First-principles data

Calculations on a neutral Te-on-S antisite in HfSTe (space group P-6m2) (24-atom cell, from the pure elements) with PBE+D3(BJ) yield a defect formation energy of 1.2 eV.
With vdW-DF-cx, we obtain for orthorhombic HfN9Nb8 (space group No. 44) (near pair) a calculated widest DOS gap near the Fermi level EF of 0.314 eV and a calculated HOMO-LUMO gap of 0.000 eV.
Calculations on a (11-20) slab of trigonal In2PSb (space group No. 156) (4.4 Å thick layer) with DFT-PBEsol yield a surface energy of 0.4 J m⁻².
Calculations on a thin film exposing the (100) face of Al2As3Ga (film thickness ~8 Å, {110}-oriented with respect to the parent cubic axes) with HSE06@PBE yield an IP of 5.6 eV.
In experiments on bulk LiGaS2 (orthorhombic Pna21), the band gap is 4.15 eV (single crystal, optical absorption). With PBE0@PBE, we obtain for the (100) surface of LiGaS2 (space group Pna21) (16.4 Å film) a calculated E_gap of 4.4 eV.
Calculations on a (11-20) slab of rhombohedral CHfNTi (space group No. 160) (9.4 Å thick layer) with DFT-PBEsol yield an avg. NN distance rNN of 2.087 Å, a film thickness measured between the outermost atomic centers of 7.833 Å and a shortest interatomic distance of 1.991 Å.
With DFT-r2SCAN, we obtain for a (001) slab of orthorhombic MoSi6Ti2 (space group No. 21) (6.5 Å thick layer) a mean density of states in a window of roughly ±0.2 eV centred on EF of 0.792 states/eV per atom.
Calculations on the P_Se defect (site 1 of 2) in monoclinic Cd3S2Se (space group No. 8) (1 out of 6) with PET-MAD-S 1.6 (machine-learned potential) yield a substitutional energy of 2.0 eV.
With DFT-PBEsol, we obtain for SrAgAu4 (space group Cmmm) a mean density of states in a window of roughly ±0.4 eV centred on EF of 0.339 states/eV per atom and a SrAg5–SrAu5 mixing energy (P6/mmm endmembers as reference) of -25.92 meV atom⁻¹.
Calculations on tetragonal Cd2SeTe (space group No. 115) with MACE-MPA-0 (machine-learned potential) yield a Debye temperature (elastic) of 159.6 K.
With DFT (LDA), we obtain for the V_Si^{0} defect (site 2 of 2) in tetragonal GeN8Si5 (space group No. 82) (28-atom supercell, referenced to the pure elements) (remark: doubtful: it includes the strain energy of another functional's geometry) a defect formation energy of 11.3 eV.
Calculations on the (010) surface of TiSiN2O (space group Cc) (11.6 Å film) with rSCAN yield a conduction band minimum below the vacuum level of 3.3 eV.
With PBE+D3(BJ), we obtain for an ultrathin sheet of trigonal Hf2Se6Zr (space group No. 162) (2 layers thick) a calculated Eg^dir of 1.198 eV.
Calculations on a (100) slab of cristobalite-type AlO4P (space group No. 82) (7.6 Å thick layer) with DFT-PBE yield an IP of 8.4 eV.
With DFT-PBE, we obtain for a (10-10) slab of hexagonal InLaPt (space group No. 189) (20.2 Å thick layer) a work function φ of 2.9 eV.
With rev-vdW-DF2, we obtain for the Ta_W defect (site 2 of 2) in orthorhombic NbReS8W2 (space group No. 25) (1 out of 4) a mean density of states in a window of roughly ±0.4 eV centred on EF of 0.420 states/eV per atom.
With DFT-PBEsol, we obtain for the (010) surface of NbW2Mo2 (space group Fmm2) (4.5 Å film) an avg. NN distance rNN of 2.558 Å, a film thickness measured between the outermost atomic centers of 2.404 Å and a shortest interatomic distance of 2.489 Å.
Experiment gives CdTe (F-43m) a work function of 5.7 eV (p-type, approximate value). Calculations on a (110) slab of rock salt CdTe (10.7 Å thick layer) with DFT (LDA) yield a work function φ of 5.1 eV.
With DFT-r2SCAN, we obtain for a (001) slab of orthorhombic C5NbTa2V2 (space group No. 71) (23.0 Å thick layer) a mean density of states in a window of roughly ±0.2 eV centred on EF of 0.504 states/eV per atom.
Calculations on Pb substituting for Sb (6-fold site) in a sheet of Bi2Sb2S3Te3 (1 in 4) with DFT-r2SCAN (remark: doubtful) yield a work function φ of 6.2 eV.
Calculations on monoclinic F3H5Mg2Zn2 (space group No. 8) with PET-MAD-S 1.6 (machine-learned potential) (remark: doubtful: the cell and its end members may not have kept one structure) yield a MgZnF4–MgZnH4 mixing energy (P-421m endmembers as reference) of 0.071 meV atom⁻¹.
With GLLB-SC, we obtain for orthorhombic CdHgTe3Zn (space group No. 44) a me* of 0.04 m₀.
With DFT-PBEsol, we obtain for L10 AuPd (remark: doubtful) a mean density of states in a window of roughly ±0.4 eV centred on EF of 0.718 states/eV per atom and a mixing energy relative to Pd and Au in the Fm-3m structure of -79.94 meV atom⁻¹.
With DFT (LDA), we obtain for tetragonal Mn2O12Sr4TiZr (space group No. 139) (remark: not the ground state) a net magnetic moment μ of 0.3 μB/atom.